- PdIrYLa (F4̄3m): OFR2 DOS near E_F (about ±0.2 eV) 0.563 states/eV per atom, avg. Fermi velocity v_F 5.722 10⁵ m/s
- GaMoTa (I4mm): HSE C13 134.4 GPa, C33 377.5 GPa, C44 106.8 GPa, isotropic Poisson ratio (VRH) 0.274, longitudinal acoustic velocity (polycrystalline average) 5.463 km s⁻¹, speed of sound (shear waves, polycrystal) 3.048 km s⁻¹
- Li2LaInO4 (I-42m): r²SCAN static relative permittivity 14.7
- AlGa₃BSb₅ (Imm2): TASK calculated lowest direct band-gap energy E_dir 0.375 eV
- ZnRh₂Ta (I4/mmm): GGA-PBEsol (remark: without LO-TO splitting) highest-frequency Γ mode without LO–TO splitting 218 cm⁻¹
- Pb₂HfGeO₈ (Cmmm): r²SCAN ρ 8.841 g/cm³, average nearest-neighbor distance 1.992 Å, a-axis length 6.804 Å, length of lattice vector b 6.804 Å, unit-cell edge length c 6.439 Å, average Pb-site bond length (6 nearest neighbors) 2.159 Å
- AlRh₂Ta (Fm3̄m): GGA-PBEsol volume per atom 14.7 A^3/atom
- Hg₂Cd₃Se₅ (I4̄m2), [100] axis strained uniaxially by -1%: HSE volume per atom 29.1 A^3/atom
- Bi₂Pb₃S₆ (R3̄m): SCAN+rVV10 volume per atom 26.0 A^3/atom; vs lab value: Bi2Pb3S6 (Cmcm): volume = 25.89 Å³/atom (diffraction)
- In2AlGaSe4 (C2): evGW@r2SCAN calculated band gap E_g 1.33 eV
- ZrHfCTe (P6₃mc): r²SCAN E_f -1.03 eV atom⁻¹
- Sc2TiC2 (C2/c), on the lattice of Sc2VC2: GGA-PBEsol (remark: doubtful) resistivity ρ at 300 K 52.9 uOhm cm
- CaSrNBr (P3̄m1): r2SCAN+rVV10+SOC volume per atom 22.1 A^3/atom
- vacancy-ordered double perovskite Rb2PtCl6 (Fm-3m): GGA-PBEsol (remark: without LO-TO splitting) highest-frequency Γ mode without LO–TO splitting 340 cm⁻¹
- PbCdSn2Se4 (P2/m), +1.6% biaxial strain in the (001) plane: r²SCAN a-axis length 7.421 Å, length of lattice vector b 4.302 Å, unit-cell edge length c 7.246 Å, ρ 6.669 g/cm³, average nearest-neighbor distance 2.974 Å, shortest Cd–neighbor distance in the first coordination shell 2.938 Å
- GaMo₂C (P6̄m2): SCAN E_f -0.05 eV atom⁻¹